Task: estimate the SCAN result for In3NAs2 in No. 156 (+2% (10-10) biaxial strain, out-of-plane dimension fixed).
Answer: electronic density of states near the Fermi level (within about 0.2 eV) 0.119 states/eV per atom

Q: What does DSH give for polar orthorhombic hafnium oxide in No. 29?
A: The calculated bandgap is 6.93 eV.
Measurements on HfO2 (monoclinic, P21/c) find a band gap of 5.7 eV.

Q: What does r²SCAN give for ordered NaInTe0.5Se1.5 in No. 5?
A: The electron effective mass is 0.24 m_0.

Task: estimate the GFN1-xTB (tight binding) result for ordered GaP0.2As0.8 in No. 82.
Answer: lowest optical phonon frequency at Γ (imaginary shown as negative) 75.00 cm⁻¹

Task: estimate the sX-LDA result for Mg2STe in P3m1 (-1% uniaxial strain along [0001]).
Answer: cell volume per atom 26.1 Å³/atom

Task: estimate the PET-OMat-S (machine-learned potential) result for ordered PtI1.25Br0.75 in No. 1.
Answer: formation energy per atom -0.33 eV atom⁻¹

Task: estimate the r²SCAN result for half-Heusler HfPdSn (under an applied pressure of 0.5 GPa).
Answer: cell volume per atom 20.9 Å³/atom
As measured, HfPdSn (F-43m) at ambient pressure has a volume of 20.83 Å³/atom (diffraction).

Task: estimate the r²SCAN result for SrPtO3 in Imma (+2% biaxial strain in the (100) plane).
Answer: cell volume per atom 12.8 Å³/atom